crystal & space group & case & theory & remark & net magnetic moment μ [Bohr magnetons per atom] & measured \\
\hline
Sr$_{2}$CaRuO$_{6}$ & I4/m, No. 87 & - & r²SCAN+D3(BJ)-ATM & - & 0.20 & - \\
CoPt2Sn & P4/mmm & - & DFT-r2SCAN & not the ground state & 0.48 & - \\
Zr2VAl3 & R-3m & - & DFT-r2SCAN & - & 0.21 & - \\
MgFeO$_{4}$ & Pnc2, No. 30 & - & DFT-PBEsol & - & 0.33 & - \\
Cs$_{3}$RbNi$_{2}$O$_{4}$ & Amm2, No. 38 & - & r²SCAN+rVV10 & - & 0.40 & - \\
VTe$_{2}$ & P6$_{3}$mc, No. 186 & - & rVV10 & - & 0.39 & - \\
Ni$_{5}$PtCo$_{2}$ & I4/mmm, No. 139 & - & LDA (VWN) & - & 0.88 & - \\
BaNi$_{2}$Pb$_{2}$O$_{7}$ & I4/mmm, No. 139 & - & AM05 & not the ground state & 0.28 & - \\
CaFe$_{2}$As$_{2}$ & P-3m1, No. 164 & - & r²SCAN+SOC & not the ground state & 1.23 & - \\
CuCl$_{3}$ & C2/m, No. 12 & - & optB88-vdW & - & 0.00 & - \\
LiFePb$_{2}$O$_{6}$ & R3, No. 146 & - & optPBE-vdW & - & 0.13 & - \\
MgCoGa & I4mm, No. 107 & - & DFT-PBEsol & - & 0.15 & - \\
PtNO$_{2}$F$_{6}$ & Cmmm, No. 65 & - & TM & - & 0.10 & - \\
MnRh$_{2}$Al$_{3}$ & P4/mmm, No. 123 & +1.5% biaxial strain in the (001) plane, other dimensions held & PBEsol+SOC & - & 0.38 & - \\
Na2RuCl6 & R-3 & - & r²SCAN+rVV10 & - & 0.22 & - \\
L21 MnFe$_{2}$Si & - & +1.5% uniaxial strain along [001], other dimensions held & r²SCAN+SOC & - & 0.75 & unstrained MnFe2Si (Fm-3m): saturation moment per atom 0.4625 μB (2 K, spontaneous magnetization) \\
Sc5Co4Ni & P4/mmm & +2.4% uniaxial strain along [100] & rMS-RPBEl & - & 0.14 & - \\
CuSeO$_{3}$ & P-1, No. 2 & at 6 GPa & HSE03 & not the ground state & 0.20 & CuSeO3 (Pnma) at ambient pressure: saturation moment per atom 0.16 μB (powder, SQUID magnetometry in 1 T) \\
CrRh4 & I4/m & -0.5% uniaxial strain along [100] & DFT-PBEsol & - & 0.26 & - \\
FeAu5 & Cmmm & on the lattice of PdAu5 & DFT-HSE06 & - & 0.62 & - \\
ZrTiRu$_{2}$N$_{4}$ & Pmmm, No. 47 & - & AM05 & - & 0.00 & - \\
zirconium niobium rhenium sulfide (ZrNb2ReS8) & P3m1 & +1.6% biaxial strain in the (0001) plane & DFT (LDA) & - & 0.00 & - \\
FeIr$_{7}$ & Fm-3m, No. 225 & at 10 GPa & DFT-r2SCAN & not the ground state & 0.56 & - \\
CoNi$_{3}$S$_{4}$ & P-43m, No. 215 & - & WC & - & 0.15 & - \\
CaFeO$_{4}$ & I-4, No. 82 & on the lattice of CaRuO4 & r²SCANh & - & 0.00 & - \\
MnFeAl$_{3}$ & Cmcm, No. 63 & - & DFT-r2SCAN & - & 0.96 & - \\
MnCo$_{3}$Ni & Cm, No. 8 & - & DFT-PBEsol & doubtful & 0.44 & - \\
VPt$_{5}$ & Cmmm, No. 65 & - & DFT-r2SCAN & - & 0.21 & - \\
Ca$_{2}$FeO$_{3}$ & Immm, No. 71 & - & DFT-HSE06 & - & 0.67 & - \\
CoS$_{2}$ & Pnnm, No. 58 & - & DFT-HSE06 & - & 0.33 & CoS2 (pyrite, Pa-3): saturation moment per atom 0.3 μB \\
SrRuFeB$_{2}$ & I-4m2, No. 119 & - & HISS & - & 0.41 & - \\
L12 PtNi$_{3}$ & Pm-3m, No. 221 & +1.5% biaxial strain in the (001) plane & DFT-r2SCAN & - & 0.72 & unstrained PtNi3 (Cu3Au type (L1_2), ordered, Pm-3m): saturation moment per atom 0.38 μB (annealed, ordered; extrapolated to 0 K) \\